First-principles data

B₄N₂PSb [Cm, #8], -3% equibiaxial strain in (100); r2SCAN-L; theoretical electronic band gap 0.00 eV
CdZnPbO4 [P2/m], on the lattice of CdZnSnO4; HSE06 hybrid DFT; theoretical electronic band gap 1.56 eV
HfRh₄In₂Si (hafnium rhodium indium silicide) [P4/mmm, #123], +2% equibiaxial strain in (001); HSE06 hybrid DFT; theoretical electronic band gap 0.00 eV
BaTiV2O8 [P-3m1]; r2SCAN meta-GGA; theoretical electronic band gap 2.66 eV
Ag2SbScSe4 [Ama2], on the lattice of Ag2SbGaSe4; B1WC; theoretical electronic band gap 0.81 eV
Gd2Zn2In [P4/mbm], on the lattice of Gd2Cu2In; HSE06 hybrid DFT; theoretical electronic band gap 0.00 eV
Fe4Pt3Ni2 [C2/m], on the lattice of Fe4Pt3Pd2; BEEF-vdW; theoretical electronic band gap 0.00 eV
VOH₃ [Aem2, #39]; rev-vdW-DF2; theoretical electronic band gap 0.00 eV
C₄H₈N₁₂O₆ [P2₁/c, #14]; HSEsol+SOC; theoretical electronic band gap 3.09 eV
SnTiSe₄ (tin titanium selenide) [C2, #5]; HSE12s+SOC; theoretical electronic band gap 0.00 eV
C2Cl4N3As [Cmcm], on the lattice of C2Cl4N3P; HSE06+D3(BJ); theoretical electronic band gap 4.20 eV
C₁₆H₁₀ZnN₄O₂ [P1̄, #2], under 3 GPa; rVV10; theoretical electronic band gap 2.19 eV
Cu₃As (copper(I) arsenide) [Pm3̄m, #221]; B3LYP; theoretical electronic band gap 2.31 eV
NaCl-type indium(II) telluride, +2.4% axial strain along [111] at fixed cross-section; r2SCAN meta-GGA; theoretical electronic band gap 0.00 eV; vs lab value: unstrained InTe (I4/mcm): band gap 0.22 eV (polycrystal, optical absorption)
GeSi₃ [P4̄m2, #115]; HSE06 hybrid DFT; theoretical electronic band gap 1.08 eV
C₁₄H₁₈Ag₂Cl₄N₂ [C2/m, #12]; PBEsol+D3(BJ); theoretical electronic band gap 0.77 eV
Cd2Pt6Si [C2/m]; HSE06 hybrid DFT; theoretical electronic band gap 0.00 eV
AgAlSe₂ (silver aluminium diselenide) [I4/mcm, #140], at the lattice parameters of NaAlSe₂; HSE06 hybrid DFT (remark: doubtful); theoretical electronic band gap 0.98 eV; vs lab value: unstrained AgAlSe2 (I-42d): band gap 2.55 eV
ScInSi₂O₇ [Imma, #74], -2% equibiaxial strain in (001); HSE12s; theoretical electronic band gap 5.11 eV
YCoC (yttrium cobalt carbide) [P4₂/mmc, #131]; DFT-LDA; theoretical electronic band gap 0.00 eV; vs lab value: band gap 0 eV (a metal, no gap)
CrTaF6 [P4/mmm], P4/mmm order with 67% unlike pairs; HSE06 hybrid DFT; theoretical electronic band gap 0.00 eV
LuScRh₂Te₂ (lutetium scandium rhodium telluride) [P4̄m2, #115]; MS2 (remark: doubtful: the gap is so narrow that the bands may be crossed or inverted); theoretical electronic band gap 0.14 eV
InGaAl₅As₇ (indium gallium aluminum arsenide) [R3m, #160], at the lattice parameters of InGaAl₅P₇; DD-r2SCANH; theoretical electronic band gap 1.56 eV
Sr₂Ga₂Bi intermetallic [Cmmm, #65], +2% equibiaxial strain in (001); r2SCAN+SOC; theoretical electronic band gap 0.00 eV
Cd₃Zn₂Se₃Te₂ [Cm, #8], uniaxial [100] strain of -1.5%; HSE06 hybrid DFT; theoretical electronic band gap 1.37 eV
TiIrO₃ (titanium iridium oxide) [R3c, #161]; LAK; theoretical electronic band gap 0.00 eV
AgGaSTe [Ima2], at 4.5 GPa; HISS+SOC; theoretical electronic band gap 1.54 eV
C₅H₄Br₂OS₂ [C2/c, #15], under 1 GPa; DSH; theoretical electronic band gap 4.47 eV
Zn₂Cd₂S₂SeTe [C2, #5]; HSE06 hybrid DFT; theoretical electronic band gap 2.00 eV
Ca3Y [Cmmm], at 8 GPa; TPSS; theoretical electronic band gap 0.00 eV
InGa3Tl4Se8 [P3m1], +1% biaxial strain in the (0001) plane, other dimensions held; optPBE-vdW; theoretical electronic band gap 0.00 eV
KLiZnO₂ (potassium lithium zinc oxide) [C2/m, #12], +3.6% axial strain along [001] at fixed cross-section; HSE06 hybrid DFT; theoretical electronic band gap 3.80 eV